Calculated properties

Calculations on Cs5Pb2F9 (R32) with hybrid DFT (HSE06) yield a calculated band gap of 4.91 eV. Calculations on Ca3Mn4Si4 (I4/mmm) with DFT (r2SCAN) yield a largest atomic moment of 3.59 μB, a magnetisation of 0.00 T, a size of the spin polarisation at Fermi level of 0.0 % and a lead of parallel spins over the best other order of -235 meV per magnetic atom. Calculations on monoclinic TaGaO4 (C2/m, No. 12) with r2SCANh yield a calculated least direct gap of 5.92 eV, a density of 7.06 g/cm³ and an energy above competing phases of 12 meV/atom. With hybrid DFT (HSE06), we obtain for monoclinic CuBaSi2P3 (P21/m, No. 11) a calculated least direct gap of 1.81 eV. Calculations on rhombohedral WVKBr6 (R3, No. 146) with hybrid DFT (HSE06) yield a calculated least direct gap of 3.19 eV. Calculations on hexagonal Zn3KCs2As3 (P63/mmc, No. 194) with hybrid DFT (HSE06) yield a calculated band gap of 1.17 eV. With r2SCAN+rVV10, we obtain for monoclinic CrKO3F (Cc, No. 9) an energy of formation of -2.21 eV/atom. With r2SCAN+U, we obtain for ZnWMoO4 (Ima2) a calculated band gap of 2.09 eV. With DFT (PBE), we obtain for hexagonal ZrSc (P-6m2, No. 187) a net moment of 0.00 μB/atom. With hybrid DFT (HSE06), we obtain for orthorhombic TiCs3S4 (Pmm2, No. 25) a calculated band gap of 2.06 eV. With DFT (r2SCAN), we obtain for orthorhombic Al2PdSrH2 (Cmcm, No. 63) (non-spin-polarized) a volume of 14.6 Å³/atom. With DFT (r2SCAN), we obtain for rhombohedral GdVB2O6 (R-3, No. 148) (element: Li) a mean voltage of filling it with Li of 1.17 V. With DFT (PBE), we obtain for CsSrBrCl2 (Pnma) a calculated band gap of 4.84 eV. With RPBE against the same mixture, we obtain for Mg3BeSe4 (I-42m) (compare: mixture) an energy in RPBE above the mixture of its competing phases of 37 meV per atom. With hybrid DFT (HSE06), we obtain for Ca3SeS2 (P-3m1) a calculated band gap of 3.11 eV. With r2SCAN+U, we obtain for Li2CoFe3O6 (P1) a net moment of 0.08 μB/atom. With r2SCAN+U, we obtain for Cs3Co2Fe3O10 (C2) a density of 3.96 g/cm³. Calculations on orthorhombic Al3Ni5 (Cmmm, No. 65) with DFT (PBE) yield a bulk modulus of 169 GPa. Calculations on rhombohedral Ni2NaTeO6 (R3, No. 146) with r2SCAN+rVV10 yield a net moment of 0.00 μB/atom. With DFT (PBEsol), we obtain for tetragonal UPS (P4/nmm, No. 129) a density of 9.35 g/cm³ and a states at Fermi level of 1.89 per eV per atom. Calculations on tetragonal DyOI (P4/nmm, No. 129) with DFT (PBE) (remark: 4f levels left out) yield a calculated band gap of 3.55 eV. With hybrid DFT (HSE06), we obtain for tetragonal CoKO2 (P4/nmm, No. 129) a net moment of 0.00 μB/atom. With r2SCAN+rVV10, we obtain for CsBe2(BO3)F2 (R32) an energy of formation of -3.08 eV/atom. With DFT (r2SCAN), we obtain for Tb2Ir3Cu (R-3m) an energy of formation of -0.75 eV/atom. Calculations on tetragonal Co2CeP4 (I4/mmm, No. 139) with DFT (r2SCAN) yield a net moment of 0.00 μB/atom. With DFT (PBEsol), we obtain for CsZr2V3O12 (R-3c) a volume of 17.1 Å³/atom. Calculations on LaNbO4 (I41/amd) with DFT (PBE) yield a volume of 16.8 Å³/atom. Measurements on LaNbO4 (C2/c) find a volume of 13.95 Å³/atom (diffraction). With hybrid DFT (HSE06), we obtain for Ba2Si (Pnma) a calculated least direct gap of 0.28 eV. Calculations on orthorhombic SnTiCuS4 (Imma, No. 74) with DFT (r2SCAN) yield a density of 4.35 g/cm³, an energy above competing phases of 21 meV/atom and a cohesive energy of 4.27 eV/atom. Calculations on orthorhombic MnCaO2Cl (Cmcm, No. 63) with r2SCAN+U yield a largest atomic moment of 3.20 μB, a magnetisation of 0.00 T and a lead of parallel spins over the best other order of -51 meV per magnetic atom. Calculations on monoclinic Mo2WS4 (C2/m, No. 12) with r2SCAN+rVV10 yield a density of 7.55 g/cm³, an energy above competing phases of 187 meV/atom, a cohesive energy of 5.33 eV/atom and a states at Fermi level of 0.53 per eV per atom. Calculations on monoclinic V2Co2O7 (C2/m, No. 12) with r2SCAN+U yield a density of 4.17 g/cm³ and an energy above competing phases of 24 meV/atom.